DFT results

Calculations on MgMoPd6 (No. 123) with PBEsol yield a minimum optical phonon frequency ω_min at the Γ point (imaginary modes negative) of 110.9 cm^-1, a ρph(300 K) in the ab plane of 27.69 micro-ohm cm, a c-axis resistivity due to electron-phonon scattering at 300 K of 132.1 micro-ohm cm, an electron-phonon coupling constant λ of 0.216 and a conduction-electron mean free path at 300 K of 8.810 nm. With GAM, we obtain for hcp In (P63/mmc) (started as Cmcm) a calculated band gap of 0.00 eV. As measured, In (I4/mmm) has a band gap of 0 eV (a metal, no gap). Calculations on In6ZnGeN8 (No. 111) (in the unit cell of Sc6ZnGeN8) with HSE06 yield a calculated band gap of 0.91 eV. With PBEsol, we obtain for FeIr4Ge3 (P4/mmm) (remark: without LO-TO splitting) a highest-frequency Γ mode without LO–TO splitting of 222 cm^-1. With PET-OMat-S (machine-learned potential), we obtain for BeZn5O6 (No. 157) a volume per atom of 11.3 Å^3/atom. Calculations on Mn2GaC (C2/m) with PBEsol (remark: doubtful: it relaxed to a cell whose proportions differ from the given one's by over 8%) yield a minimum optical phonon frequency ω_min at the Γ point (imaginary modes negative) of 120.6 cm^-1. With PBEsol, we obtain for CoNiAgIr (Pmm2) a minimum optical phonon frequency ω_min at the Γ point (imaginary modes negative) of 104.2 cm^-1. Calculations on ordered IrGa0.5Al0.5 (No. 123) with r²SCAN yield a volumetric mass density of 14.63 g/cm³, a mean nearest-neighbor separation of 2.603 angstrom, an a of 3.012 angstrom, a unit cell dimension c of 6.016 angstrom and an average distance from the Ir site to its 8 nearest neighbors of 2.608 angstrom.